At the GLLB-SC level, PbGeSeS3 (P1) shows a calculated bandgap of 1.5 eV.
At the DFT (PBE) level, HfSnSi2O8 (Immm, #71) shows a crystal density of 6.476 g/cm3, an average distance from each atom to its closest neighbor of 1.855 angstrom, an a-axis length of 5.930 angstrom, a b-axis lattice constant of 6.376 angstrom, a c of 6.530 angstrom and an average nearest-neighbor distance at the 6-coordinate Hf site of 2.062 angstrom.
At the SevenNet-l3i5 (machine-learned potential) level, NbReB4 (P-6m2, #187) shows a volume per atom of 10 A^3/atom.
At the DFT (PBE) level, Co4NiSi10 (C2/m) shows an a-axis length of 12.58 angstrom, a b-axis lattice constant of 3.797 angstrom, a c of 9.307 angstrom, a crystal density of 4.941 g/cm3, an average distance from each atom to its closest neighbor of 2.312 angstrom and a lattice parameter β (conventional cell) of 119.6 deg.
At the DFT (PBE) level, Pb3Tl2O5F2 (I4/mmm, #139) shows a calculated bandgap of 0.2 eV.
At the SevenNet-0+D3(BJ) (machine-learned potential) level, ordered Ba0.5Sr0.5TiO3 (P4mm, #99) shows a formation energy per atom of -3.2 eV atom⁻¹.
According to SevenNet-l3i5 (machine-learned potential), Ag5CuSn6 (P-3m1, #164) has a stiffness matrix element C11 of 66.80 GPa, a stiffness matrix element C12 of 68.97 GPa, a stiffness matrix element C13 of 47.72 GPa, a stiffness matrix element C33 of 92.00 GPa and a stiffness matrix element C44 of 22.23 GPa.
At the PBE+D3(BJ) level, ordered In0.25Ga0.75Se0.625S0.375 (P3m1, #156) (-1.6% strain applied along the [11-20] axis) shows a calculated E_g (direct) of 0.889 eV.
According to DFT (PBE), Sm2HfMn16 (R3m, #160) has a volume per atom of 14 A^3/atom.
At the DFT (PBE) level, FeCo2Si (Fm-3m, #225) shows a net magnetic moment μ of 1.4 Bohr magnetons per atom. When FeCo2Si (Fm-3m) is measured, the saturation moment per atom is 1.5 μB (L2_1 Heusler).
According to r²SCAN+rVV10, rock-salt CoO (Fm-3m) (remark: not the ground state) has an average DOS within approximately ±0.2 eV of the Fermi level of 1.795 states/eV per atom, a Fermi velocity averaged over the Fermi surface of 0.895 10⁵ m/s, a DOS spin polarization near E_F of -99.25 % and a largest local spin magnetic moment μ_spin of 2.689 Bohr magnetons. As measured, CoO (Fm-3m) has an ordered moment of 3.8 μB (rock salt, for Co).
At the r2SCAN meta-GGA level, a sheet of ZrTiSnSe6 shows an a-axis length of 3.746 angstrom, a b-axis lattice constant of 19.63 angstrom, an average distance from each atom to its closest neighbor of 2.608 angstrom, a vertical height h between the lowest and highest atoms of 3.286 angstrom, a shortest Se–X distance (X in the first shell) of 2.495 angstrom and a distance from Se to its farthest first-shell neighbor of 2.820 angstrom.
According to DFT-LDA, β-SnSe (Cmcm) has a volume per atom of 25 A^3/atom. Measurements on SnSe (Fm-3m) find a volume of 27.27 Å³/atom (diffraction).
At the GW (G0W0 from PBE) level, β-anhydrous magnesium chloride shows a calculated bandgap of 8.2 eV. In experiments on MgCl2 (R-3m), the band gap is 9.2 eV.
According to PET-MAD-S 1.6 (machine-learned potential), RhCu2Al6 (I4/mmm, #139) (at 3 gigapascals) has a volume per atom of 16 A^3/atom.
According to vdW-DF, lithium hexachloroniobate (LiNbCl6) (R-3, #148) (-2.4% strain applied along the [0001] axis) (remark: doubtful) has a hole effective mass m_h* harmonically averaged over directions of 1.240 mₑ.
At the PET-OMat-S (machine-learned potential) level, AuIn3 (C2/m, #12) (remark: doubtful) shows a formation energy per atom of -0.1 eV atom⁻¹.
According to DFT (PBEsol), ordered Cd0.5Hg0.5Te (P3m1, #156) (+1% strain applied along the [11-20] axis) has a volume per atom of 34 A^3/atom.
According to DFT (PBEsol), magnesite (magnesium carbonate) (R-3c, #167) has a minimum optical phonon frequency ω_min at the Γ point (imaginary modes negative) of 213.4 cm^-1, an orientationally averaged electronic relative permittivity ε_r,∞ of 2.792, a long-wavelength refractive index n_∞ averaged over polarisation directions of 1.671 and an optical birefringence (extraordinary minus ordinary) of -0.193. Experiment gives MgCO3 (R-3c) a refractive index of 1.634 (calcite type, geometric mean of ordinary (twice) and extraordinary indices) and a size of the birefringence of 0.2 (magnesite, at 589 nm).
At the MACE-MPA-0+D3(BJ) (machine-learned potential) level, WMo2S6 (Cm, #8) (uniaxially strained by +1.5% along [010], zero transverse strain) shows an energy difference ΔE with respect to the unstrained lattice of 3.526 meV per atom and a uniaxial stress (tension positive) of 4.188 GPa.
At the PET-MAD-S 1.6 (machine-learned potential) level, SbNbBi2I2 (P-6m2, #187) (remark: doubtful: it includes the strain energy of another functional's geometry) shows a formation energy per atom of 0.2 eV atom⁻¹.
At the PBE+D3(BJ) level, SnSSe (C2/m, #12) (-2.25% strain applied along the [010] axis) shows an energy difference ΔE with respect to the unstrained lattice of 4.062 meV per atom and a uniaxial stress (tension positive) of -2.433 GPa.
At the DFT (PBE) level, ordered Mg0.5Zn0.5Se (P3m1, #156) (+1% strain applied along the [1-100] axis) shows an energy difference ΔE with respect to the unstrained lattice of 0.395 meV per atom and a uniaxial stress (tension positive) of 0.551 GPa.
According to DFT (PBEsol), PbCaTiSnO6 (F-43m) has a volume per atom of 12 A^3/atom.